crystal, space group, system, functional, electron work function [eV], experiment
lanthanum ruthenium silicide LaRuSi₃, I4mm, "(100) slab, 6.4 Å film", rev-vdW-DF2, 4.21, -
niobium selenide NbSe₂, P6₃/mmc, "two-dimensional structure, 3 layers", SCAN, 5.70, NbSe2 (P63/mmc): work function 5.9 eV
titanium vanadium oxide TiVO₄, Cmmm, "(100) slab, 6.4 Å film", GGA-PBE, 5.43, -
barium silicide BaSi, Cmcm, "(100) slab, 5.0 Å film", GGA-PBEsol, 2.28, -
NiAs-type MoN(101̄0) surface, P6₃/mmc, 10.0 Å film, LDA, 4.50, MoN (phase not stated): work function 5.33 eV (capacitor top electrode material)
titanium platinum silicide TiPtSi, Pnma, "(010) slab, 5.7 Å film", r²SCAN, 4.63, -
rock-salt InN, Fm-3m, "(110) surface, 8.2 Å film", GGA-PBEsol, 4.51, -
Ni₃Sn₄ intermetallic, C2/m, "(001) slab, 15.3 Å film", PW91, 4.08, -
Ni₂Au₃Al₃ intermetallic, P4mm, "(110) slab, 11.5 Å film", r²SCAN, 4.68, -
hafnium niobium carbide HfNbC₂, Pmmn, "(010) slab, 9.1 Å film", GGA-PBE, 3.69, -
Ca2N, R-3m, "(11-20) surface, 3.6 Å film", r²SCAN, 2.02, Ca2N (R-3m): work function 3.5 eV (photoemission)
hafnium tungsten nitride HfWN₂, P6̄m2, "(112̄0) slab, 5.9 Å film", GGA-PBE, 4.12, -